SrLa2 (I4/mmm) by HSE06 -> theoretical band gap 0.0 eV
Ba$_3$MnSb$_2$O$_6$ (P$\bar{3}$m1, #164) by PBEsol -> lattice constant a 5.785 Å, lattice constant c 6.915 Å, density 6.682 g/cm³, mean distance to the nearest neighbour 2.239 Å, shortest distance between two atoms 2.059 Å
chalcopyrite CuAlSe2, Bi substituting for Al, 1 in 8 by HSEsol -> theoretical widest gap near the Fermi level 1.812 eV, theoretical gap between filled and empty levels 1.812 eV; vs experimental value: undoped CuAlSe2 (I-42d): band gap = 2.65 eV
PtPS (P213), (001) surface, 8.7 Å film by r2SCAN+D3(BJ) -> density of states within about 0.2 eV of the Fermi level 0.335 states/eV per atom
V$_2$CoGa intermetallic (P4/mmm, #123), $\mathrm{Co_{Ga}}^{0}$, vs. pure elements, 32 atoms/cell by PBEsol -> formation energy 0.3 eV
Mg$_4$Ir$_2$GeSi (P$\bar{6}$m2, #187), $\mathrm{Ga_{Ge}}$, 1-in-4 replacement by HSE06 -> density of states within about 0.4 eV of the Fermi level 0.252 states/eV per atom
rubidium copper bromide (RbCu$_2$Br$_3$) (Cmcm, #63), $\mathrm{Se_{Br}}$ (4-fold site), 1-in-12 replacement by r²SCAN -> substitution energy 0.6 eV
NbMoSe3Te (Pmn21) by r2SCAN+D3(BJ) -> formation energy -0.7 eV/atom
CuWO4 (P21/c), (001) surface, 7.9 Å film by HSE06 (remark: not the ground state) -> surface energy 0.6 J/m2
VWRh6 (P-6m2), neutral C interstitial, 24-atom cell, from the pure elements by r2SCAN+SOC (remark: doubtful: it includes the strain energy of another functional's geometry) -> formation energy 1.7 eV
aluminum tin sulfide (AlSnS$_2$) (R$\bar{3}$m, #166) by PBEsol -> density of states within about 0.4 eV of the Fermi level 0.212 states/eV per atom
tantalum palladium carbide (Ta$_2$PdC) (R$\bar{3}$m, #166), $\mathrm{V_{Pd}}^{0}$, vs. pure elements, 28 atoms/cell by HSE06 (remark: doubtful: it includes the strain energy of another functional's geometry) -> formation energy 2.8 eV
cesium rubidium potassium chloride (CsRbK$_2$Cl$_4$) (P2/m, #10), $\mathrm{V_{Cl}}^{0}$ (next to 1 Cs, 3 K and 2 Rb), vs. pure elements, 32 atoms/cell by PBEsol -> formation energy 4.4 eV
zirconium tin telluride (ZrSnTe$_4$) (Imma, #74) by HSE06 -> density of states within about 0.4 eV of the Fermi level 0.324 states/eV per atom
calcium ruthenium oxide (CaRuO$_3$), (001)-cut slab, t ≈ 8 Å, outermost O atoms replaced with Se by optPBE-vdW -> work function 4.8 eV
Ag$_6$SnSO$_8$ (I4$_1$/amd, #141) by PBEsol+D3(BJ) (remark: doubtful: it includes the strain energy of another functional's geometry) -> formation energy -0.6 eV/atom
strontium gold phosphide (SrAuP) (P2$_1$3, #198), (1 1 0) slab, 9.3 Å thick film by HSEsol -> theoretical band gap 1.0 eV
hafnium zirconium tin sulfide (Hf$_2$ZrSnS$_8$) (C2/m, #12) by BEEF-vdW -> hole mass (harmonic mean over directions) 0.851 m_e
TaVO5 (Pmc21), neutral Ta vacancy, 28-atom cell by DSH -> theoretical gap between filled and empty levels 1.324 eV, net spin moment of the cell 5 μB, largest spin moment on one atom 1.498 μB
YPtPdIn intermetallic (F$\bar{4}$3m, #216) by PET-MAD-S 1.6 (machine-learned potential) -> shear modulus (Hill average) 20.19 GPa, Young's modulus (Hill average) 57.04 GPa, elastic constant C11 122.1 GPa, elastic constant C12 102.1 GPa, elastic constant C44 32.15 GPa, Poisson's ratio (Hill average) 0.413
Ta2W3S9Se (R3m), neutral S vacancy (site 7 of 9), 45-atom cell by rVV10 -> density of states within about 0.4 eV of the Fermi level 0.270 states/eV per atom
Mg$_3$Cd$_2$BeS$_3$Te$_3$ (Cm, #8) by r²SCAN -> mean electron effective mass 0.24 m_e
platinum tin antimonide (Pt$_9$Sn$_2$Sb) (P4/mmm, #123), $\mathrm{N_{i}}^{0}$, vs. pure elements, 24 atoms/cell by PBEsol -> formation energy 3.7 eV
Hf$_3$ZrS$_5$Te$_3$ (P3m1, #156), $\mathrm{Br_{Te}}$ (site 3 of 3), 1-in-12 replacement by r2SCAN+D3(BJ) -> density of states within about 0.4 eV of the Fermi level 0.270 states/eV per atom
ZrSnS$_2$Se$_2$ (Pmn2$_1$, #31), two-dimensional (2D) nanosheet, number of layers: 3 by r2SCAN+D3(BJ) -> electron affinity 6.1 eV
promethium oxide (Pm$_2$O$_3$) (P$\bar{3}$m1, #164), $\mathrm{Pm_{i}}^{0}$, supercell of 30 atoms by HSE06 (remark: 4f levels left out) -> theoretical widest gap near the Fermi level 3.901 eV, theoretical gap between filled and empty levels 0.000 eV
Co4NiCu (P3m1), (11-20) surface, 3.7 Å film by MACE-MPA-0 (machine-learned potential) -> surface energy 2.4 J/m2
barium titanium nickel arsenide (BaTiNiAs$_2$) (I$\bar{4}$m2, #119), (1 0 0) slab, 12.0 Å thick film by r2SCAN+rVV10 (remark: doubtful: it includes the strain energy of another functional's geometry) -> surface energy 1.3 J/m2
InAl4P5 (I-4), (100) surface, 13.1 Å film by r²SCAN -> electron affinity 4.3 eV
SiGeS$_4$ (I4$_1$/a, #88) by rev-vdW-DF2 -> hole mass (harmonic mean over directions) 0.965 m_e, shear modulus (Hill average) 18.71 GPa, Young's modulus (Hill average) 47.44 GPa, highest zone-centre vibration of the computed cell 572.6 cm⁻¹, energy of mixing from GeS2 and SiS2 in the P42/nmc structure -3.526 meV/atom, Poisson's ratio (Hill average) 0.268
In3PAsSb (P-4m2), Mg substituting for In (next to 2 As and 2 P), 1 in 12 by r²SCAN -> substitution energy 0.0 eV
Hf$_2$MnFeIr$_2$Al$_2$ (P$\bar{4}$m2, #115), vanadium substituting for Mn, 1-in-4 replacement by GAM (remark: doubtful: it includes the strain energy of another functional's geometry) -> substitution energy 0.1 eV